Computed values

Task: estimate the GGA-PBEsol result for HgZnSeTe in P3m1 (-1.5% biaxial strain in the (11-20) plane).
Answer: min. optical phonon freq. at Γ (imag. as negative) 27.13 cm^-1

Q: What does GGA-PBEsol give for NiGa4 in #139?
A: The D(E) averaged from about 0.2 eV below to about 0.2 eV above EF is 0.416 states/eV per atom.

Task: estimate the DFT-LDA result for Sm2YCdZn4 in R-3m (-3% uniaxial strain along [0001], other dimensions held).
Answer: total magnetic moment per atom 1.5 Bohr magnetons per atom

Q: What does DFT-LDA give for 4H-SiC in P63mc (+1.5% biaxial strain in the (0001) plane, other dimensions held)?
A: The calculated band-gap energy is 2.2 eV.
Measurements on unstrained SiC (4H, P63mc) find a band gap of 3.26 eV (indirect).

Q: What does DFT-LDA give for hexagonal ZnSe (remark: without LO-TO splitting)?
A: The highest Γ-point phonon frequency is 223 cm^-1.
In experiments on ZnSe (zincblende, F-43m), the highest zone-centre phonon is 207 cm⁻¹ (Raman scattering).

Q: What does GGA-PBEsol give for Mg2CdZn3O6 in #8 (-1.5% strain applied along the [001] axis) (remark: doubtful)?
A: The static dielectric constant is 9.

Task: estimate the LDA (VWN) result for CuPt-ordered GaAlAs2 in #160 (+3% strain applied along the [1-100] axis).
Answer: calculated band-gap energy 0.2 eV

Q: What does GGA-PBE give for K3Co2Cl7 in #139?
A: The mean atomic volume is 25 Å3/atom.